DyFe4P12 (Im-3): theory against experiment

Lattice constant a. Experiment gives 7.789 Å (powder XRD) and 7.789 Å (filled skutterudite). Calculations give 7.777 Å with PBE.